Mg2Zn2S3Se (Amm2), (100) in-plane biaxial strain of +1% by optB88-vdW => average volume per atom 23.2 Å3/atom
Sr2CoVO6 (P4/mmm), at 4 GPa by GGA-PBEsol => unit-cell edge length a 3.782 Å, unit-cell parameter c 7.466 Å, density 5.926 g/cm³, ⟨dNN⟩ 2.013 Å, shortest V–X distance (X in the first shell) 1.826 Å, maximum first-shell bond length around vanadium 1.891 Å
O3-NaNiO2 (R-3m) by SevenNet-l3i5 (machine-learned potential) => average volume per atom 10.3 Å3/atom; vs experimental value: NaNiO2 (C2/m): volume 9.98 Å³/atom (diffraction)
zincblende AlAs (F-43m), (110) in-plane biaxial strain of -4.5% by GGA-PBE (remark: without LO-TO splitting) => highest phonon wavenumber at q = 0 (without LO–TO splitting) 376 cm-1; vs experimental value: unstrained AlAs (zinc blende, F-43m): highest zone-centre phonon 363 cm⁻¹ (Raman)
rocksalt AgCl by r2SCAN meta-GGA => calculated bandgap energy 1.42 eV; vs experimental value: band gap 3.2 eV (rock-salt, 300 K, indirect)
GeYSbS4 (I-4m2) by GGA-PBE => average volume per atom 23.8 Å3/atom
HfZrC2 (R-3m) by optB88-vdW => average volume per atom 12.8 Å3/atom
GaAlPSb (Pmm2) by GW (G0W0@PBE) (remark: doubtful: the step to a band edge, which was taken from another method's bands, may not hold here) => calculated lowest direct bandgap 1.079 eV
Gd2O2Se (P-3m1), +1.5% uniaxial deformation along [0001] by SCAN => net magnetization 2.80 μB/atom
CuGe2HfO5 (P3m1) by rVV10 => electronic DOS in a window of about ±0.2 eV centered on the Fermi energy 0.243 states/eV per atom, DOS spin polarization near EF -16.93 %, largest local spin magnetic moment μ_spin 0.079 Bohr magnetons
LiBeBi (P4/nmm) by WC => mh* (harmonic average over directions) 0.145 m0
Pb5Si3 (P3m1), at 2 GPa by CHGNet 0.3.0 (machine-learned potential) => average volume per atom 27.5 Å3/atom
rock-salt TiN (Fm-3m), +1.5% biaxial strain in the (110) plane by GGA-PBE (remark: without LO-TO splitting) => highest phonon wavenumber at q = 0 (without LO–TO splitting) 497 cm-1
Mn2Co3Ni3 (Pmm2) by GGA-PBEsol => average volume per atom 10.4 Å3/atom
CdMnTi2O6 (R3) by SevenNet-0 (machine-learned potential) => minimum optical phonon frequency ω_min at the Γ point (imaginary modes negative) 111.5 cm-1
CdHgS2 (P3m1), -3.6% biaxial strain in the (10-10) plane by PET-OMAD-S (machine-learned potential) => strain energy Es 14.83 meV/atom, avg. in-plane stress (+ = tension) -2.670 GPa
SnSi2Ge3 (Imm2), -1.2% biaxial strain in the (001) plane by GGA-PBE => strain energy Es 2.770 meV/atom, avg. in-plane stress (+ = tension) -1.489 GPa
Hf2VCN2 (P-3m1) by SevenNet-0 (machine-learned potential) => C44 65.08 GPa, Poisson's ratio (Hill) 0.394, polycrystalline longitudinal sound velocity 5.784 km/s, transverse elastic wave velocity in the polycrystal 2.421 km/s, θD from elastic constants 365.2 K
Li2NiSn2 (I41/amd) by GGA-PBE => average volume per atom 18.3 Å3/atom
Mg2ZnO3 (C2/m), (001) in-plane biaxial strain of -1% by GGA-PBEsol => CBM effective mass 0.30 m0
Mg3Zn3SSe5 (Cm) by GGA-PBE => CBM effective mass 0.14 m0
Ni2GeSi (Pmm2), +2% uniaxial strain along [100], other dimensions held by PBE+D2 => electronic DOS in a window of about ±0.2 eV centered on the Fermi energy 0.328 states/eV per atom, average band velocity magnitude at EF 5.722 10⁵ m/s
Co6GeSi5 (Pmm2), -2.25% uniaxial deformation along [001] by GGA-PBE => net magnetization 0.19 μB/atom
CsKBrI (P4mm), (100) in-plane biaxial strain of +1% by GGA-PBEsol => strain energy Es 0.334 meV/atom, avg. in-plane stress (+ = tension) 0.131 GPa
HfNb3Ge4 (Pmmn) by GGA-PBEsol => electronic DOS in a window of about ±0.4 eV centered on the Fermi energy 0.502 states/eV per atom
Ge4STeSe2 (Pm), (001) in-plane biaxial strain of -1% by PBE0@PBE => calculated bandgap energy 1.72 eV
Pt2Ni2GeSi3 (Pm), +1% uniaxial deformation along [100] by GGA-PBEsol => unit-cell edge length a 5.447 Å, unit-cell parameter b 3.445 Å, unit-cell parameter c 5.822 Å, density 10.10 g/cm³, ⟨dNN⟩ 2.346 Å, shortest Pt–X distance (X in the first shell) 2.378 Å
Ba4BiSb (Cmcm) by MACE-MPA-0 (machine-learned potential) => bulk modulus B0 22 GPa
VSnSe3S, free-standing 2D crystal, +0.8% in-plane biaxial strain by GGA-PBEsol => workfunction 5.42 eV
Ca3WO6 (R-3), at 16 GPa by AM05 => calculated bandgap energy 3.54 eV; vs experimental value: Ca3WO6 (P21/c) at ambient pressure: band gap 3.6 eV (powder, diffuse reflectance)
PtSi (P63/mmc) by r2SCAN meta-GGA => electronic DOS in a window of about ±0.2 eV centered on the Fermi energy 0.326 states/eV per atom, average band velocity magnitude at EF 9.788 10⁵ m/s, relative energy E_rel (reference: Pnma structure) 96.72 meV/atom
NiFe (Pm-3m) by GGA-PBE (remark: without LO-TO splitting) => highest phonon wavenumber at q = 0 (without LO–TO splitting) 207 cm-1